## Au$_{3}$Co$_{3}$In$_{5}$Pd (P3m1, #156)
DFT-r2SCAN results
electronic DOS in a window of about ±0.4 eV centered on the Fermi energy: 0.473 states/eV per atom
spin polarization P close to the Fermi level: -24.92 %
highest spin moment of any atom: 1.735 μ_B

## In3Al2B2N7 (I4mm), at 9 GPa
DFT-r2SCAN results
electronic DOS in a window of about ±0.4 eV centered on the Fermi energy: 0.086 states/eV per atom

## Rh2CuNiAl2 (Cmmm)
DFT-r2SCAN results
electronic DOS in a window of about ±0.4 eV centered on the Fermi energy: 0.522 states/eV per atom
configurational energy (Fmm2 ordering taken as zero): -10.16 meV atom⁻¹

## Nb$_{2}$Ru$_{3}$Ti$_{2}$W (P4mm, #99), P4mm configuration, 17% heteroatomic pairs
DFT-r2SCAN results
electronic DOS in a window of about ±0.4 eV centered on the Fermi energy: 0.570 states/eV per atom

## AuCu3-type Ga$_{3}$Lu, cell parameters taken from UGa$_{3}$
r2SCAN-L results
electronic DOS in a window of about ±0.4 eV centered on the Fermi energy: 0.394 states/eV per atom

## ferberite (iron tungstate)
DFT-PBEsol results
electronic DOS in a window of about ±0.4 eV centered on the Fermi energy: 0.485 states/eV per atom
spin polarization P close to the Fermi level: -99.67 %
highest spin moment of any atom: 3.541 μ_B
observed: ordered moment = 4.75 μB (for Fe, at 30 K, by neutron diffraction, on a powder)

## ordered GeS$_{0.8}$Se$_{1.2}$ (P3m1, #156)
MS0 results
electronic DOS in a window of about ±0.4 eV centered on the Fermi energy: 0.121 states/eV per atom

## Lu$_{2}$O$_{7}$V$_{2}$ (Fd$\bar{3}$m, #227), cell parameters taken from Lu$_{2}$Zr$_{2}$O$_{7}$
DFT-r2SCAN results
electronic DOS in a window of about ±0.4 eV centered on the Fermi energy: 0.228 states/eV per atom
spin polarization P close to the Fermi level: 99.99 %
highest spin moment of any atom: 1.063 μ_B
observed: unstrained Lu2O7V2 (Fd-3m): ordered moment = 0.97 μB (powder, for V, 5 K, SQUID saturation moment per V)

## Ca$_{4}$Ir$_{2}$N$_{4}$NiPt (Fmmm, #69)
DFT-r2SCAN results
electronic DOS in a window of about ±0.4 eV centered on the Fermi energy: 0.336 states/eV per atom

## O$_{4}$UY (I4$_{1}$/amd, #141)
PBEsol+SOC results
remark: doubtful
electronic DOS in a window of about ±0.4 eV centered on the Fermi energy: 0.778 states/eV per atom
highest spin moment of any atom: 0.654 μ_B
maximum absolute site-resolved orbital moment m$_{orb}$: 0.937 μ_B

## InIrSr (Pnma, #62)
DFT-r2SCAN results
electronic DOS in a window of about ±0.4 eV centered on the Fermi energy: 0.446 states/eV per atom

## AgAlLa$_{4}$Zn$_{2}$ (C2/m, #12), ordered R$\bar{3}$m structure
DFT-HSE06 results
electronic DOS in a window of about ±0.4 eV centered on the Fermi energy: 0.743 states/eV per atom

## C$_{4}$HfSi$_{2}$W (P3m1, #156), P3m1 configuration, 40% heteroatomic pairs
DFT-HSE06 results
electronic DOS in a window of about ±0.4 eV centered on the Fermi energy: 0.231 states/eV per atom

## VMo2PtS8 (P2/m)
r2SCAN+rVV10 results
electronic DOS in a window of about ±0.4 eV centered on the Fermi energy: 0.429 states/eV per atom
spin polarization P close to the Fermi level: 37.55 %
highest spin moment of any atom: 1.338 μ_B

## HfIn$_{2}$Pt$_{12}$Zr (I4/mmm, #139), biaxially strained by +4.5% in the (110) plane
DFT-PBEsol results
electronic DOS in a window of about ±0.4 eV centered on the Fermi energy: 0.477 states/eV per atom
E$_{strain}$: 46.83 meV atom⁻¹
⟨σ$_{∥}$⟩ (tension positive): 9.566 GPa

## Zr3HfSe2Te6 (P2/m), -1.2% biaxial strain in the (010) plane
rev-vdW-DF2 results
electronic DOS in a window of about ±0.4 eV centered on the Fermi energy: 0.309 states/eV per atom
E$_{strain}$: 1.758 meV atom⁻¹
⟨σ$_{∥}$⟩ (tension positive): -0.859 GPa